How well do first-principles methods describe cubic antiperovskite Mn3ZnC?

Lattice constant a: calculated: PBE 3.869 Å | measured: 3.924 Å (cubic, 298 K); 3.93 Å (powder); 3.92 Å (perovskite)
Net moment: calculated: PW91 1.364 μB/atom; RPBE 1.367 μB/atom; PBE 1.397 μB/atom; r²SCAN 1.854 μB/atom | measured: 0.6 μB (saturation moment per atom, perovskite); 0.948 μB (saturation moment per atom, perovskite, printed per Mn atom); 0.942 μB (saturation moment per atom, cubic perovskite, ferromagnetic cubic phase, extrapolated from 231 K)